DFT results

## BaWSe₄ (space group No. 88)
HSE results
calculated E_gap: 1.65 eV

## CaAg2Si2 (space group I4/mmm)
HSE results
calculated E_gap: 0.00 eV

## Cd₅HgSSe₅ (space group No. 146)
r2SCAN0 results
calculated E_gap: 2.28 eV

## SrCaZn (space group No. 129)
MS1 results
calculated E_gap: 0.00 eV

## Zr₅Te (space group No. 65), at 8 GPa
HSE results
calculated E_gap: 0.00 eV

## MnPt₂Ni₂ (space group No. 12)
HISS results
calculated E_gap: 0.00 eV

## Sn₄ZrS₅Se₅ (space group No. 156)
HISS results
calculated E_gap: 1.38 eV

## Co₅Al₂ (space group No. 166)
DFT-LDA results
calculated E_gap: 0.00 eV

## monoclinic Ga₂O₃
HSE results
calculated E_gap: 4.20 eV
experimental value: band gap 4.6 eV (beta, monoclinic, powder, 300 K, diffuse reflectance)

## NaLiSrBr₄ (space group No. 8), at 3 GPa
DD-RSH-CAM results
calculated E_gap: 7.29 eV

## TaHfMoRh (space group No. 99)
WC results
calculated E_gap: 0.00 eV

## AgBiF4 (space group P4/mmm)
DD-RSH-CAM results
calculated E_gap: 5.95 eV